Computed values

The (010) surface of Cd2HgTe3 [Imm2] (6.9 Å film) was studied in DFT (r2SCAN), where its calculated smallest direct gap equals 1.499 eV.
tetragonal Al₂PAs [I4̄2d] was studied in HLE16, where its calculated smallest direct gap equals 2.705 eV.
A two-dimensional structure of trigonal InGaSSe [P3m1] (1-layer slab) was studied in HSE06+D3, where its calculated smallest direct gap equals 2.292 eV and its hole mass (harmonic mean over directions) equals 0.294 m_e.
Within hybrid DFT (HSE06), the (110) face of orthorhombic SiSn [Pnnm] (slab thickness 9.8 Å, H-passivated) is found to have a calculated smallest direct gap of 1.699 eV and a surface energy relative to the bulk and H2 molecules of 0.426 J/m².
Within HISS, K2CdGeSe4 [I-42m] is found to have a calculated smallest direct gap of 3.322 eV.
Within DFT-PBEsol, the (100) face of tetragonal AgPbSeF [P4/nmm] (d_slab = 12.3 Å) is found to have a calculated smallest direct gap of 1.102 eV.
Within hybrid DFT (HSE06), the (100) surface of MgCd2Hg2S5 [Imm2] (8.2 Å film) is found to have a calculated smallest direct gap of 2.126 eV.
Within DFT-PBEsol, cubic SrAuP [P2₁3] is found to have a calculated smallest direct gap of 0.843 eV.
Within hybrid DFT (HSE06), tetragonal Mg₂CdZnO₄ [I4̄2m] is found to have a calculated smallest direct gap of 2.993 eV and a hole mass (harmonic mean over directions) of 0.908 m_e.
The (100) surface of Cs2TiClBr5 [I4mm] (7.5 Å film) was studied in DFT (r2SCAN), where its calculated smallest direct gap equals 2.028 eV.
The (100) face of orthorhombic AlGa₂N₃ [Cmc2₁] (d_slab = 14.2 Å) was studied in HSE06@PBE, where its calculated smallest direct gap equals 3.629 eV. As measured, AlGa2N3 (alloy, P63mc) has a band gap of 4.09 eV (film, photoluminescence peak).
Within hybrid DFT (HSE06), the (010) face of monoclinic MgCdSeTe [Cc] (d_slab = 4.4 Å) is found to have a calculated smallest direct gap of 3.331 eV.